Simulation summary

Compound, Space group, System, Method, Remark, Result, expt.
hexagonal LaPdGa, "P-6m2, No. 187", "point defect Pd_i^{×}, 36-atom cell", r2SCAN+SOC, -, density of states within about 0.4 eV of the Fermi level 0.696 states/eV per atom, -
monoclinic Sc2Br2Cl, "C2/m, No. 12", "point defect Sc_i^{×}, 30-atom cell, from the pure elements", PET-OMat-S+D3(BJ) (machine-learned potential), -, formation energy 0.40 eV, -
triclinic Ca3LaPt8, "P1, No. 1", "point defect V_Pt^{×} (site 4 of 4), 36-atom cell, from the pure elements", hybrid DFT (HSE06), doubtful: it includes the strain energy of another functional's geometry, formation energy 2.47 eV, -
ZnMoO4, P2/c, -, r2SCAN+rVV10, -, calculated widest gap near the Fermi level 2.704 eV; calculated gap between filled and empty levels 2.704 eV, "band gap 3.17 eV (powder, diffuse reflectance)"
orthorhombic SrV3O7, "Pmmn, No. 59", "point defect Au_V (10-fold site), 8.33% Au", r2SCAN+D3(BJ)-ATM, -, net spin moment of the cell 8 μB; largest spin moment on one atom 0.773 μB, -
hexagonal CaPt3B, "P-6m2, No. 187", "point defect N_i^{×}, 30-atom cell, from the pure elements", DFT (r2SCAN), -, formation energy 1.97 eV, -
MgPt3O8, R-3m, "neutral Pt-on-Mg antisite, 48-atom cell", r2SCAN+D3(BJ), doubtful, net spin moment of the cell 2 μB, -
monoclinic In5GaAs2Sb4, "Cm, No. 8", -, hybrid DFT (HSE06), -, calculated widest gap near the Fermi level 0.225 eV; calculated gap between filled and empty levels 0.225 eV, -